Simulation summary

Formula	Symmetry	Method	net spin moment [Bohr magnetons per atom]	experiment
Ba(BF4)F	Pmn21, #31	r2SCAN	0.00	-
MnCo3	Pmmn, #59	r2SCAN	2.23	Co0.75Mn0.25 (alloy, Fm-3m): saturation moment per atom 0.5 μB (magnetisation)